crystal & space group & system & theory & remark & result & lab value \\
\hline
Mg$_{2}$MnTcN$_{4}$ & No. 3 & - & r2SCAN shifted to the HSE06 gap & - & refractive index at long wavelengths 3.60; electronic permittivity 13.2; refractive index at 589 nm 3.41; birefringence at long wavelengths 1.124; birefringence at 589 nm 0.476; onset of direct absorption at 1 per μm 1.47 eV & - \\
yavapaiite-type BaHf(PO$_{4}$)$_{2}$ & - & Al-for-Hf substitution, in the growth environment that most promotes this defect & r2SCAN with HSE06 band edges & further charges may be stable & formation energy with Fermi level at valence band top (charge 0) 1.19 eV; formation energy with Fermi level at valence band top (charge -1) 3.04 eV & - \\
Sc$_{3}$Se & No. 63 & - & r2SCAN & - & Neel temperature 45 K; mean field temperature 78 K; Curie Weiss temperature 63 K; magnon bandwidth 85 meV & - \\
Cd$_{4}$BeTe$_{5}$ & No. 82 & - & r2SCAN+rVV10 and r2SCAN & - & hole polaron mass 0.63 m_e & - \\
ordered MnTe$_{0.5}$Se$_{1.5}$ & No. 6 & - & r2SCAN + SOC & - & orbital moments (spins along [0.09 0 1], Te) 0.041 μB; orbital moments (spins along b, Te) 0.039 μB & - \\
CaTi$_{2}$IrO$_{8}$ & No. 65 & - & r2SCAN + SOC & - & orbital moments (spins along c, Ir) -0.035 μB; orbital moments (spins along b, Ir) -0.017 μB & - \\
rutile TiO$_{2}$ & - & B interstitial & r2SCAN with HSE06 band edges & further charges may be stable & transition level above valence band (+3/+2) 3.27 eV; transition level below conduction band (+3/+2) 0.12 eV & - \\
LaNb$_{2}$Os$_{2}$ & No. 139 & 189Os Mössbauer spectroscopy & r2SCAN & - & quadrupole coupling (Os) -17.39 mm/s; field gradient Vzz (Os) -24.4 ×10²¹ V/m²; field gradient's asymmetry (Os) 0.00 & - \\
SrRuIrGa2 & I-4m2 & 193Ir Mössbauer spectrum & r2SCAN & - & quadrupole splitting (Ir) 3.04 mm/s; field gradient Vzz (Ir) 19.7 ×10²¹ V/m²; field gradient's asymmetry (Ir) 0.00 & - \\
Bi$_{8}$Te$_{9}$ & No. 166 & mobile electrons & r2SCAN + SOC & The undoped crystal's own electrons and holes change the coefficient by 10 μV/K or more up to 10²⁰ per cm³ at 300 K, up to 10²⁰ at 600 K and up to 10²⁰ at 900 K, and the second set's often at heavier doping and lower temperature too. Those values, of which some even have their sign reversed, hang on the overlap, and on giving electrons and holes the same relaxation time. r2SCAN can close a real gap. HSE06 gives these bands no gap & highest power factor over relaxation time (300 K) 4.7 ×10¹⁰ W/(m K² s) & - \\
ordered TiMnIrGa$_{0.5}$Al$_{0.5}$ & No. 21 & 193Ir Mössbauer spectroscopy & r2SCAN & - & quadrupole splitting (Ir) -0.40 mm/s; field gradient Vzz (Ir) -2.50 ×10²¹ V/m²; field gradient's asymmetry (Ir) 0.40 & - \\
LiTaO$_{3}$(11$\bar{2}$0) (lithium niobate structure)–Mo(110) interface & - & - & r2SCAN+rVV10 & this method failed a lab check: a work of adhesion's change between two substrates & work of separation 1.99 J/m²; work of adhesion (at most twice the metal's surface energy) 1.99 J/m²; contact angle 114 degrees & - \\
PdAu$_{4}$Zn$_{3}$ & No. 139 & 197Au Mössbauer spectroscopy & r2SCAN & - & quadrupole splitting (Au) -0.87 mm/s; field gradient Vzz (Au) -8.15 ×10²¹ V/m²; field gradient's asymmetry (Au) 0.17 & - \\
Pt$_{3}$Te$_{8}$ & No. 148 & - & r2SCAN+rVV10 & - & width of hyperbolic range 0.00 eV & - \\
CdIr2F12 & C2/c & - & r2SCAN & - & field gradient Vzz (Ir) 36.9 ×10²¹ V/m²; field gradient's asymmetry (Ir) 0.42; quadrupole coupling size (Ir) 729 MHz; highest NQR line (Ir) 375 MHz & - \\
Y$_{4}$Ir$_{2}$Au & No. 166 & 193Ir Mössbauer spectroscopy & r2SCAN & - & quadrupole splitting (Ir) 0.10 mm/s; field gradient Vzz (Ir) 0.64 ×10²¹ V/m²; field gradient's asymmetry (Ir) 0.00 & - \\
CuIn$_{3}$P$_{2}$S$_{2}$ & No. 115 & - & GW (G₀W₀@HSE06) & - & calculated band gap 1.19 eV & - \\
LiBaAuS$_{2}$ & No. 13 & - & r2SCAN+rVV10 & - & field gradient Vzz (Au) -56.4 ×10²¹ V/m²; field gradient's asymmetry (Au) 0.16; quadrupole coupling size (Au) 746 MHz; highest NQR line (Au) 374 MHz & - \\
Sc3TiSb4 & Cmmm & - & r2SCAN & - & field gradient Vzz (Ti) 2.60 ×10²¹ V/m²; field gradient's asymmetry (Ti) 0.75; quadrupole coupling size (Ti) 15.5 MHz; highest NQR line (Ti) 3.13 MHz & - \\
C$_{10}$H$_{16}$Br$_{3}$HgN & No. 2 & - & r2SCAN+rVV10 & - & quadrupole coupling size (Hg) 284 MHz; highest NQR line (Hg) 150 MHz & - \\
Ir$_{4}$Zn$_{2}$GaGe & No. 123 & - & r2SCAN & - & field gradient Vzz (Ir) -2.63 ×10²¹ V/m²; field gradient's asymmetry (Ir) 0.79; quadrupole coupling size (Ir) 51.9 MHz; highest NQR line (Ir) 28.5 MHz & - \\
NiPtAg$_{2}$ & No. 99 & - & r2SCAN & - & field gradient Vzz (Pt) 4.06 ×10²¹ V/m²; field gradient's asymmetry (Pt) 0.00 & - \\
NaCeF$_{4}$ & No. 141 & - & r2SCAN+U shifted to the HSE06 gap & - & refractive index at 589 nm (across c) 1.46; refractive index at 589 nm (along c) 1.48 & - \\
MnOF & No. 92 & - & r2SCAN + SOC & - & magnetic anisotropy constant 0.019 MJ/m³; magnetic anisotropy energy 0.0039 meV per magnetic atom & - \\
BaMgAsF & P4/nmm & - & r2SCAN + SOC & - & undoped carriers of each sign (900 K) 8.8e+14 per cm³ & - \\
Ba$_{2}$CoSbO$_{6}$ & No. 12 & - & r2SCAN+U & - & field gradient Vzz (Sb) 5.01 ×10²¹ V/m²; field gradient's asymmetry (Sb) 0.21; quadrupole coupling size (Sb) 65.7 MHz; highest NQR line (Sb) 19.6 MHz & - \\
Ba$_{2}$SrAg & No. 99 & - & r2SCAN & - & magnetic moment 0.02 μB per atom & - \\
RbAuI$_{3}$ & No. 12 & geometry from r2SCAN plus rVV10 nonlocal correlation & G0W0 and the Wannier-Mott model, for the lowest exciton, which may be dark or indirect & with the binding by the Wannier–Mott model & calculated optical gap 0.99 eV & band gap 1.11 eV (distorted double perovskite, monoclinic, powder absorption spectroscopy) \\
TaPtS$_{5}$ & No. 63 & - & HSE06 + SOC & - & undoped Seebeck coefficient (900 K) 3 μV/K & - \\
Ba$_{2}$Mg$_{4}$InSn$_{3}$ & No. 115 & - & r2SCAN & - & elastic constant (C12) 24.4 GPa & - \\
Aurivillius-phase CaBi$_{2}$Ta$_{2}$O$_{9}$ & No. 36 & W-for-Ta substitution & HSE06 & - & transition level below conduction band (0/-1) 0.40 eV & - \\
HfGe$_{2}$O$_{6}$ & No. 15 & Al-for-Hf substitution, in the growth environment that most promotes this defect & r2SCAN with HSE06 band edges & - & formation energy with Fermi level in mid gap 0.88 eV & - \\